Compound & Space group & System & lab value & Theory & Remark & Calculated energy gap [eV] \\
\hline
ZnS (zinc sulfide) & P3m1 & biaxially strained by -1% in the (11$\bar{2}$0) plane & unstrained ZnS (β, zincblende, F-43m): band gap 3.84 eV & HSEsol & - & 3.3 \\
Rh$_{6}$WV & P4/mmm & - & - & r²SCAN & - & 0.0 \\
hexagonal diamond silicon & - & under +1.5% shear between [1$\bar{1}$00] and [0001] & unstrained Si (4-layer polytype, P63/mmc): band gap 1.2 eV (optical transmission) & HLE16 & - & 1.4 \\
beta-Ga2O3 & C2/m & - & band gap 4.8 eV (approximate) & LAK & - & 3.3 \\
ScLa$_{2}$Cs$_{3}$S$_{6}$ & Cm & - & - & r²SCAN & - & 2.7 \\
Co2Sn3Pb & Fmm2 & at 4 GPa & - & HISS+SOC & - & 0.0 \\
AlGa$_{2}$N$_{3}$ & P3m1 & - & AlGa2N3 (alloy, P63mc): band gap 4.09 eV (film, photoluminescence peak) & HSE & - & 3.6 \\
Zn$_{2}$HgMgSe$_{4}$ & P3m1 & - & - & HSE & - & 1.3 \\
Ni$_{4}$ZrTi$_{2}$Sb$_{4}$ & I$\bar{4}$2m & under +4.5% shear between [100] and [001] & - & PBEsol+DMFT & - & 0.6 \\
Al$_{3}$SbSe$_{2}$ & Immm & 0.5 GPa & - & GGA-PBEsol & - & 0.0 \\
GaInNa$_{2}$Te$_{4}$ & I$\bar{4}$2m & - & - & HSE & - & 1.2 \\
ScRhH6 & R-3m & - & - & revTPSS & - & 0.2 \\
V5NbC2N4 & Amm2 & on the lattice of Ta5NbC2N4 & - & HSE & - & 0.0 \\
Mo$_{3}$NbTa & I4mm & - & - & r²SCAN & - & 0.0 \\
WTi & Fd-3m & - & - & GGA-PBEsol & - & 0.0 \\
Ga$_{2}$AlPO$_{7}$ & Cm & - & - & r²SCAN+D4 & - & 4.9 \\
Sc$_{3}$S$_{2}$ & R$\bar{3}$m & uniaxial [0001] strain of +1.2% & - & HISS & - & 0.0 \\
zinc-blende indium antimonide & F$\bar{4}$3m & 1 GPa & InSb (zincblende, F-43m) at ambient pressure: band gap 0.18 eV (298 K) & B1WC & - & 0.5 \\
beta-strontium cyanamide & - & under +5.4% shear between [11$\bar{2}$0] and [0001] & - & MN12-SX & - & 3.6 \\
Ni$_{2}$Co$_{2}$Cr & C2/m & - & - & HSE & doubtful: the cell isn't fully relaxed & 0.0 \\
Sn$_{2}$Rh$_{3}$Sr & P6mm & - & - & PBEsol+DMFT & - & 0.0 \\
Sn$_{3}$ZnPb$_{2}$Se$_{6}$ & C2/m & - & - & r²SCAN0 & - & 1.4 \\
TiGeO$_{4}$ & I$\bar{4}$m2 & biaxially strained by -2% in the (001) plane & - & HSE & - & 4.2 \\
ordered Pd$_{2}$Si$_{0.75}$Ge$_{0.25}$ & I4mm & - & - & HISS & - & 0.0 \\